DFT results

AgBa₂F₈ in Immm by DFT (r2SCAN) -> volume 15.3 Å³/atom
anti-bixbyite As₂Mg₃ by r²SCAN+rVV10 -> volume 23.4 Å³/atom [lab value: volume = 23.43 Å³/atom (diffraction)]
CMo₂ in Pn3̄m by DFT (r2SCAN) -> volume 15.0 Å³/atom
MgO₃Zn₂ in Cmc2₁ by hybrid DFT (HSE06) -> volume 11.9 Å³/atom
AgBe₃Cu₅Ti in P4mm by DFT (r2SCAN) -> volume 11.5 Å³/atom
F₂O₄Zn₅ in Amm2 by DFT (r2SCAN) -> volume 13.3 Å³/atom
SSn₂Te in Pmc2₁ by r²SCAN+rVV10 -> volume 28.9 Å³/atom
CILa in C2/m by DFT (r2SCAN) -> volume 29.6 Å³/atom
AgLaO₆Ti₂ in P2/c by r²SCANh -> volume 11.6 Å³/atom
AlOs₄Zr₃ in R3̄m by DFT (r2SCAN) -> volume 16.6 Å³/atom
Pt₃Se₄ in R3̄m by r²SCAN+D4 -> volume 20.1 Å³/atom
BeLiN in P2₁/c by vdW-DF3-opt2 -> volume 8.4 Å³/atom [lab value: volume = 8.58 Å³/atom (diffraction)]
W in Im3̄m by DFT (r2SCAN) -> volume 15.9 Å³/atom [lab value: volume = 15.85 Å³/atom (diffraction)]
Al₄C₁₁Zr₈ in R3̄m by DFT (r2SCAN) -> volume 12.6 Å³/atom
PbMnSBr2 in Pnma by r²SCAN+U+rVV10 -> volume 26.2 Å³/atom
BBe₃Pd₂ in P6₃/mmc by DFT (r2SCAN) -> volume 9.6 Å³/atom